In experiments on unstrained MoGe2 (Pnma), the volume is 15.65 Å³/atom (diffraction). MoGe2 (space group P6222) (-0.75% biaxial strain in the (0001) plane) was studied in PET-OMAD-S (machine-learned potential), where its volume equals 15 Å³ per atom.
InN2Zn7 (space group P4/mmm) (at the lattice parameters of Mn7InN2) was studied in SOGGA (remark: doubtful), where its density of states within about 0.2 eV of the Fermi level equals 0.236 states/eV per atom.
AsC2Nb4Zn (space group P-6m2) (biaxially strained by +0.75% in the (0001) plane) was studied in DFT-r2SCAN, where its lattice constant a equals 3.275 Å, its lattice constant c equals 12.55 Å, its density equals 7.633 g/cm³, its mean distance to the nearest neighbour equals 2.340 Å, its shortest distance from Nb to its first shell of neighbours equals 2.186 Å and its longest distance from Nb to its first shell of neighbours equals 2.246 Å.
Within r2SCAN+D3(BJ)-ATM, AgGaSe3Zn (space group Cm) is found to have a theoretical smallest direct gap of 0.625 eV.
Within rev-vdW-DF2, AgSb2Te4 (space group P3m1) is found to have an energy of formation of 0.1 eV per atom.
Within PBEsol+DMFT, Co2FeNi (space group P2/m) is found to have a theoretical band gap of 0.0 eV.
ordered CaIn0.8Al0.2 (space group P4/mmm) was studied in PET-OMAD-S (machine-learned potential), where its elastic constant C44 equals 38.89 GPa and its Poisson's ratio (Hill average) equals 0.290.
Fe2GeMn4Si (space group P-4m2) (under biaxial strain of -3.6% in the (001) plane, other dimensions fixed) was studied in DFT-PBEsol, where its density of states within about 0.2 eV of the Fermi level equals 0.391 states/eV per atom, its spin polarisation near the Fermi level equals 53.31 %, its largest spin moment on one atom equals 2.172 μB, its energy relative to the unstrained cell equals 53.92 meV/atom and its mean in-plane stress, positive in tension equals -23.93 GPa.